Computed values

indium chromium sulfide (InCr₅S₈) (space group C2/m, monoclinic) was studied in MACE-MPA-0 (machine-learned potential), where its formation energy from the elements equals -0.66 eV/atom. RbPtO6I (space group P-31m) was studied in LAK (remark: doubtful: it includes the strain energy of another functional's geometry), where its total-energy difference E − E(ordered P312) equals 311.4 meV atom⁻¹. niobium vanadium nitride (NbVN) (space group P4/nmm, tetragonal) was studied in AM05, where its mean atomic volume equals 11.4 Å³/atom. rubidium indium bismuth iodide (Rb₂InBiI₆) (space group Fm-3m, cubic) was studied in MGGAC, where its E_onset (α = 10 μm⁻¹) equals 1.558 eV, its optical reflectivity at a wavelength of 589 nm equals 30.75 %, its real refractive index (589 nm) equals 2.640, its extinction coefficient k at 589 nm equals 1.414, its real refractive index (193 nm) equals 1.837 and its extinction coefficient k at 193 nm equals 0.492. Within HSE06, strontium lutetium hafnium oxide (SrLu₂HfO₆) (space group R-3, rhombohedral) (biaxial ε_∥ = -1%, (0001) plane) is found to have a unit cell dimension a of 5.811 Å, a c-axis length of 15.13 Å, a density of 8.016 g/cm3, an average distance from each atom to its closest neighbor of 2.141 Å, a shortest Sr–neighbor distance in the first coordination shell of 2.490 Å and a maximum first-shell bond length around strontium of 2.490 Å. Within PBEsol+U, magnesium gadolinium oxide (MgGd₃O) (space group R-3m, rhombohedral) is found to have an electronic DOS in a window of about ±0.4 eV centered on the Fermi energy of 0.733 states/eV per atom and a largest on-site spin moment of 7.003 μ_B. Within r2SCAN, Co2Cu3NiAl6 (space group Pm) is found to have a mean atomic volume of 12.1 Å³/atom. Within WC, TiZr3Co4 (space group Pmmm) is found to have an electronic DOS in a window of about ±0.2 eV centered on the Fermi energy of 1.088 states/eV per atom. Within BEEF-vdW, TaRh intermetallic (space group P2₁/m, monoclinic) is found to have an electronic DOS in a window of about ±0.2 eV centered on the Fermi energy of 0.714 states/eV per atom, an avg. Fermi velocity v_F of 4.470 10⁵ m/s, an isotropic shear modulus μ (Hill approximation) of 75.72 GPa, an aggregate Young's modulus Y (VRH) of 204.2 GPa, a ν_H of 0.348 and a longitudinal wave velocity of the polycrystalline aggregate of 4.728 km/s. Within HSE06+D3(BJ), C₁₀H₁₀Cl₄N₂Pt (space group C2/m, monoclinic) (external pressure of 3 GPa) is found to have a minimum optical phonon frequency ω_min at the Γ point (imaginary modes negative) of 63.80 cm^-1. Ta₂V₂CrRh intermetallic (space group P-1, triclinic) was studied in mBEEF (remark: doubtful: it includes the strain energy of another functional's geometry), where its formation energy from the elements equals -0.15 eV/atom. Within PBE0, Bi₂Se₂Te (space group R3m, rhombohedral) (biaxial ε_∥ = +3%, (0001) plane) is found to have a theoretical band gap of 1.05 eV. In the lab, unstrained Bi2Se2Te (alloy, R-3m) shows a band gap of 0.25 eV (ARPES at 10-80 K).